DFT results

Crystal & Space group & System & Theory & Remark & Average volume per atom [Å3/atom] & observed \\
\hline
TaRuNi4 & F-43m & - & HISS & doubtful & 12.2 & - \\
monoclinic In$_{3}$S$_{2}$ & No. 12 & - & r²SCAN+SOC & - & 24.8 & - \\
trigonal Hg$_{3}$Cd$_{4}$MgS$_{8}$ & No. 156 & - & N12 & - & 24.8 & - \\
BeZn2O3 & Imm2 & - & GGA-PBEsol & - & 9.9 & - \\
tetragonal ordered Cd$_{0.25}$Zn$_{0.75}$Te & No. 115 & +1.6% biaxial strain in the (001) plane & SevenNet-0 (machine-learned potential) & - & 31.4 & - \\
cubic ordered Cd$_{0.75}$Zn$_{0.25}$Te & No. 215 & - & PET-MAD-S 1.6 (machine-learned potential) & - & 33.4 & - \\
tetragonal Al$_{2}$CS & No. 115 & at 1.5 GPa & GGA-PBEsol & - & 15.0 & - \\
Sn7S5SeTe & R3m & - & GGA-PBEsol & - & 25.0 & - \\
TiB & Pnma & - & GGA-PBEsol & - & 10.4 & volume 10.67 Å³/atom (diffraction) \\
tetragonal Co$_{2}$NbTaSi$_{2}$ & No. 115 & - & LDA & - & 14.2 & - \\
Sn2TiS3Se3 & P3m1 & - & LDA & - & 21.7 & - \\
trigonal Mg$_{6}$S$_{5}$Se & No. 164 & - & r²SCAN & - & 18.1 & - \\
KRb2CsS2 & P-4m2, no. 115 & +1.2% [100] uniaxial strain & r²SCAN & - & 39.6 & - \\
monoclinic RhCu$_{2}$Ir$_{2}$ & No. 12 & - & r²SCAN & - & 13.2 & - \\
tetragonal TiZrBa$_{2}$N$_{4}$ & No. 99 & - & MACE-MPA-0 (machine-learned potential) & - & 17.6 & - \\
tetragonal AuTa & No. 129 & - & r²SCAN & - & 17.6 & - \\
trigonal Al$_{2}$Ir$_{2}$Ge & No. 164 & - & HISS & - & 15.3 & - \\
KPS & P21/m & - & LDA & - & 25.4 & - \\
Hg4SSeTe2 & I-42m, no. 121 & - & PET-OMat-S+D3(BJ) (machine-learned potential) & - & 31.3 & - \\
BSe & R3m & - & r²SCAN+rVV10 & - & 16.3 & - \\
tetragonal Ir$_{4}$TaMg$_{3}$ & No. 123 & - & GGA-PBEsol & - & 14.9 & - \\
Ge3Sn3C2 & R3m & - & r²SCAN & - & 20.3 & - \\
rhombohedral NiMnLa$_{2}$O$_{6}$ & - & - & rVV10 & - & 12.0 & - \\
BaMgSeS & Pmm2 & - & r²SCAN & - & 27.2 & - \\